Simulation summary

Crystal & Symmetry & observed & Theory & Volume [Å³/atom] \\
\hline
orthorhombic InAlAsSb & Pmm2, no. 25 & - & DFT (PBEsol) & 28.5 \\
orthorhombic TiNiSi & Pnma, no. 62 & volume = 13.19 Å³/atom (diffraction) & PET-OMat-S (machine-learned potential) & 13.2 \\
monoclinic Cu2BrCl & Cm, no. 8 & - & DFT-LDA & 19.6 \\
tetragonal antimony oxybromide & P4/nmm, no. 129 & - & PBE+D3(BJ) & 19.9 \\
Ga3AsSb2 & Cmc21 & - & MACE-MPA-0 (machine-learned potential) & 27.7 \\
monoclinic GaAlSeS2 & Cm, no. 8 & - & DFT (PBEsol) & 19.8 \\
tetragonal LiAuO (lithium gold oxide) & I4/mmm, no. 139 & - & DFT (PBE) & 13.8 \\
rocksalt strontium sulfide & Fm-3m, no. 225 & volume = 27.27 Å³/atom (diffraction) & PET-OMat-S+D3(BJ) (machine-learned potential) & 26.9 \\
rhombohedral La4AlGa3O12 (lanthanum aluminum gallium oxide) & R-3, no. 148 & - & DFT (PBEsol) & 11.5 \\
monoclinic ScInAl2O6 (scandium indium aluminum oxide) & Cm, no. 8 & - & DFT (PBEsol) & 11.5 \\
cubic gadolinium nitride & Fm-3m, no. 225 & volume = 15.62 Å³/atom (diffraction) & DFT (PBE) & 15.5 \\
GaAlP2 & P3m1 & - & PET-OMat-S (machine-learned potential) & 20.9 \\
alpha-germanium telluride & - & GeTe (Fm-3m): volume = 27.16 Å³/atom (diffraction) & SevenNet-0 (machine-learned potential) & 28.4 \\
tetragonal tin antimonide & I-4m2, no. 119 & SnSb (Fm-3m): volume = 28.79 Å³/atom (diffraction) & DFT (PBEsol) & 27.7 \\
t-sodium thiophosphate & - & volume = 21.44 Å³/atom (300 K, diffraction) & MACE-MPA-0 (machine-learned potential) & 22.1 \\
B2 LuAu & Pm-3m & volume = 21.35 Å³/atom (diffraction) & DFT (PBE) & 22.1 \\
MoSi2-type Ti2Zn & I4/mmm & - & DFT (PBE) & 16.3 \\
orthorhombic Ta-Ni compound TaNi3 & Pmmn, no. 59 & volume = 12.22 Å³/atom (diffraction) & DFT (PBEsol) & 11.9 \\
chalcopyrite cadmium tin phosphide & I-42d, no. 122 & - & optB88-vdW & 26.7 \\
TiTa2NbO8 & C2/m & - & DFT (PBE) & 11.8 \\
monoclinic In4P2AsSb & Pm, no. 6 & - & PET-OMAD-S (machine-learned potential) & 28.3 \\
cubic Li-Pd-Ag-In compound LiPdAgIn & F-43m, no. 216 & - & MACE-MPA-0 (machine-learned potential) & 17.1 \\
tetragonal AlBN2 & P-4m2, no. 115 & - & r2SCAN+D3(BJ) & 8.0 \\
InGa2Al3As6 & Cm & - & GFN1-xTB (tight binding) & 23.0 \\
orthorhombic MoReS2Te2 & Imm2, no. 44 & - & PET-OMAD-S (machine-learned potential) & 21.4 \\
monoclinic cobalt niobate & C2/m, no. 12 & CoNb2O6 (Pbcn): volume = 11.32 Å³/atom (diffraction) & MACE-MPA-0 (machine-learned potential) & 12.9 \\
hexagonal Mg2PtSi (magnesium platinum silicide) & P63/mmc, no. 194 & volume = 16.73 Å³/atom (diffraction) & DFT-LDA & 16.4 \\
monoclinic MoSSe & Pm, no. 6 & - & PET-OMat-S+D3(BJ) (machine-learned potential) & 18.6 \\
trigonal HfSn5C6 (hafnium tin carbide) & P31m, no. 157 & - & PET-MAD-S 1.6 (machine-learned potential) & 16.1 \\
cubic In-W compound In3W & Fm-3m, no. 225 & - & PET-MAD-S 1.6 (machine-learned potential) & 20.7 \\
trigonal Ni-Cu-In compound NiCuIn & P3m1, no. 156 & - & DFT (PBE) & 14.6 \\
orthorhombic HfTi2N3 (hafnium titanium nitride) & Immm, no. 71 & - & DFT (PBE) & 10.4 \\